Computed values

Formula; Space group; Case; Method; Volume per atom [Å3/atom]; expt.
InSbS3; Cmc21; -; HSE06+D3(BJ); 23; -
Cd2SSe; I-42d; -; PET-OMat-S (machine-learned potential); 28; -
RbCd2BO3Cl2; #155; -; PBEsol; 25; -
Ga3BP4; #115; -; GFN1-xTB (tight binding); 20; -
Ga2Al2PSb3; P3m1; -; r²SCAN; 27; -
Cd5ZnS5Se; #156; -; PET-MAD-S 1.6 (machine-learned potential); 25; -
TaTi3Si2Ge2; #6; -; PBEsol; 15; -
In2SnBi2; #12; -; r²SCAN; 29; -
Zn5SSe4; I-4m2; -; r²SCAN; 22; -
CdHg3Se2Te2; Cmm2; -; vdW-DF3-opt1; 32; -
V2Os3; #139; -; PBEsol; 14; -
ordered Cs0.75Rb0.25O; #5; -; LDA; 23; -
Zr3SnO8; Cm; -; PBEsol; 15; -
FeGa; #221; -; MS-PBEl; 13; FeGa (R-3m): volume 13.33 Å³/atom (diffraction)
Cu2SnSTeSe; P21; -; r²SCAN; 24; -
ordered Mg0.5Cd0.5S0.25Se0.75; #156; -; HISS; 26; -
SrScRu2Ge2; #99; -; LAK; 22; -
ordered In0.4Al0.6As0.6P0.4; #44; under 4 GPa; CHGNet 0.3.0 (machine-learned potential); 23; -
8H-carborundum; -; ε_[0001] = -1.5%, uniaxial; PET-MAD-S 1.6 (machine-learned potential); 10; unstrained SiC (8-layer polytype, P63mc): volume 10.34 Å³/atom (diffraction)
Ba3Lu2O7; #139; under 3 GPa; r²SCAN+SOC; 16; -
CsRbK2S2; P4mm; -; r²SCAN+D3(BJ); 34; -
AuCu; #187; -; AM05; 14; AuCu (P4/mmm): volume 14.39 Å³/atom (diffraction)
Ta2NbSi; #40; +1% (010) biaxial strain; HSE03+SOC; 17; -
NiGaP; #216; -; LDA; 13; -
Ge2C3; I-4m2; -; TM; 11; -
Mg6Ga3Si2Ge; #5; -; r²SCAN+SOC; 19; -
Zr2CuSn; #123; -; optPBE-vdW; 20; -
Ta2GaB; #160; -; r²SCAN; 15; -
wolframite-type gallium orthotantalate; -; -; MACE-MPA-0 (machine-learned potential); 11; -
ordered Hg0.8Zn0.2S0.8Te0.2; #44; -; BEEF-vdW; 28; -
SnPbGe7Si; #8; -; AM05; 26; -
Rb2FeRuO6; #160; -; r²SCAN; 15; -